Simulation summary

With HSE, we obtain for GaAl2N3 [Cm, no. 8] a theoretical energy gap of 4.7 eV. As measured, GaAl2N3 (alloy, P63mc) has a band gap of 4.87 eV (film, optical transmittance and reflectance).

Calculations on a neutral vacancy on the Cu sublattice in Cu4P3Se4 [P-1, no. 2] (Cu-rich) with r²SCAN yield a formation energy E_f of 0.1 eV.

Calculations on Pd4Pt4Cd [I4/mmm] with r²SCAN yield a volume per atom of 15 Å³ per atom.

Calculations on vacancy-ordered double perovskite Cs2SnBr6 with an optimally tuned hybrid (PBE-based, with a spin-orbit correction) yield a theoretical lowest direct band gap minus fundamental band gap from the optimally tuned hybrid of 0.00 eV.

Calculations on Cu5Al [C2/m] with r²SCAN yield a net spin moment of 0.0 μB per atom.

Calculations on SrSbF5 [Pbcm, no. 57] with HSE yield a theoretical energy gap of 6.2 eV.

With r2SCAN, against HSE06's band edges, we obtain for an interstitial Br atom in anatase TiO2 [I41/amd, no. 141] a donor energy level below the bottom of the conduction band of 1.14 eV, an acceptor charge transition level referenced to the VBM of 2.50 eV and a min(E_T − E_V, E_C − E_T) for the deepest defect level of 1.52 eV.

Calculations on U5O4S5 [I4/mmm, no. 139] with GGA-PBEsol yield a bulk modulus B of 104 GPa.

With HSE06+D3, we obtain for Ag3InGa2S6 [I-4, no. 82] a net spin moment of 0.0 μB per atom.

Calculations on chalcopyrite AgGaSe2 with r2SCAN+rVV10, with faces that a learned potential relaxed and DFT didn't yield a formation energy of a 5 nm nanoparticle from MLIP-relaxed slabs (no DFT relaxation) of -0.416 eV/atom.

Calculations on pseudowollastonite-type SrSiO3 with derived from HSE06, and from the study of self-trapping (r2SCAN, with the carrier's self-interaction removed), with any spin-orbit correction yield a theoretical energy gap, corrected for any spin-orbit coupling, minus the depth of the self-trapped hole (STH) state measured from the VBM of 4.02 eV.

With r²SCAN, we obtain for epsilon-Ti2N(210) [P42/mnm, no. 136] (remark: on (210), next to Ti) an energy barrier for H2O dissociation from the molecularly adsorbed state (r²SCAN) of 0.15 eV, an E_TS for H2O dissociation in r2SCAN of -1.193 eV and a r2SCAN energy of H2O fragments coadsorbed on neighboring sites of -3.40 eV.